DFT results

In experiments on bulk SiC (4H polytype, P63mc), the band gap is 3.26 eV. DFT (PBE) gives the 4H-SiC(10-10) surface (film thickness: 10.7 Å, termination: H) a calculated band gap of 2.6 eV.

DFT-LDA predicts that the Mg6S3Te2Se(10-10) surface (space group No. 157) (film thickness 12.8 Å) has a calculated band gap of 2.3 eV.

vdW-DF2 gives HfTaN2 (space group No. 187) a calculated band gap of 0.0 eV.

HSE06@PBE gives a two-dimensional crystal of HfSSe (space group No. 12) (3-layer-thick film) a calculated band gap of 1.6 eV.

Experiment gives Bi2Te3 (rhombohedral tetradymite, R-3m) a band gap of 0.14 eV (film, 10 layers, 300 K, ARPES). HSE06 hybrid DFT gives a two-dimensional crystal of Bi2Te3 (space group No. 166) (2-layer-thick film) a calculated band gap of 0.9 eV.

HSE06 hybrid DFT gives Sc3GaB5Al3N12 (space group No. 157) a calculated band gap of 3.4 eV.

Experiment gives Si0.5Ge0.5 (alloy, amorphous) an optical gap of 1.45 eV (film, hydrogenated a-Si,Ge:H, about 50 at.% Ge, glow discharge, Tauc plot). DFT-LDA gives the SiGe(0 0 1) surface (space group No. 12) (film thickness: 20.1 Å, termination: H) a calculated band gap of 0.8 eV.

r2SCAN+D3(BJ)-ATM predicts that a two-dimensional crystal of brucite-type H2ZnO2 (1-layer slab) has a calculated band gap of 2.9 eV.